O8 Sn3 Zr1 (I-42m) | DFT (LDA) | atomic volume: 11.1 Å^3/atom
ordered PtS1.5Se0.5 (P21/m) | r2SCAN+D3(BJ) | atomic volume: 19.4 Å^3/atom
Y3Pd3Ag2 (P63/mcm) | PET-OMAD-S (machine-learned potential) | atomic volume: 20.5 Å^3/atom
Fe1 In1 Rh2 (Fm-3m) | DFT (r2SCAN) | atomic volume: 14.9 Å^3/atom
Au1 O1 Rb1 (I4/mmm) | hybrid DFT (HSE06) | atomic volume: 24.7 Å^3/atom
Ag3 K4 Li1 S8 Ti2 (P1) | DFT-PBEsol | atomic volume: 23.7 Å^3/atom
Zr6C5 (C2/m) | DFT-PBEsol | atomic volume: 13.9 Å^3/atom
In6 P1 Sb5 (C2) | DFT-PBEsol | atomic volume: 32.9 Å^3/atom
BaZrNb2O8 (P-3m1) | DFT-PBEsol | atomic volume: 17.9 Å^3/atom
TaNbW6 (Imm2) | DFT (r2SCAN) | atomic volume: 16.3 Å^3/atom
Ni7 V1 (Amm2) | r2SCAN+rVV10 | atomic volume: 10.5 Å^3/atom
Ag2 Se4 Tl2 U1 (C2/m) | DFT-PBEsol | atomic volume: 24.9 Å^3/atom [experiment: volume = 25.67 Å³/atom (100 K, diffraction)]
Ru2 Y3 Zn1 (P4/mmm) | PET-OMat-S (machine-learned potential) | atomic volume: 20.9 Å^3/atom
Sc6 Te5 (C2/m) | DFT-PBEsol | atomic volume: 24.8 Å^3/atom
Mn3FePt2Al6 (I4mm) | PET-OMat-S (machine-learned potential) | atomic volume: 13.1 Å^3/atom
Au1 C2 Co2 La4 Pd1 (I4/mmm) | hybrid DFT (HSE06) | atomic volume: 20.5 Å^3/atom
Sc4Te4Se (C2/m) | DFT (r2SCAN) | atomic volume: 26.5 Å^3/atom
Ag4 Cu4 Rh1 (I4/mmm) | DFT-PBEsol | atomic volume: 14.0 Å^3/atom
RbGdO2 (R-3m) | CHGNet 0.3.0 (machine-learned potential) | atomic volume: 18.1 Å^3/atom [experiment: volume = 17.79 Å³/atom (diffraction)]
PbNbF6 (Fm-3m) | DFT (r2SCAN) | atomic volume: 21.8 Å^3/atom
Al1 Hf2 Zr3 (Amm2) | DFT-PBEsol | atomic volume: 21.0 Å^3/atom
N1 O3 Sc3 (P21/m) | DFT-PBEsol | atomic volume: 11.3 Å^3/atom
bct silicon (I4/mmm) | Tersoff (force field) | atomic volume: 21.3 Å^3/atom [experiment: Si (Fd-3m): volume = 20.02 Å³/atom (298 K, diffraction)]
Pd5 Ta1 (P2/m) | SevenNet-0 (machine-learned potential) | atomic volume: 15.7 Å^3/atom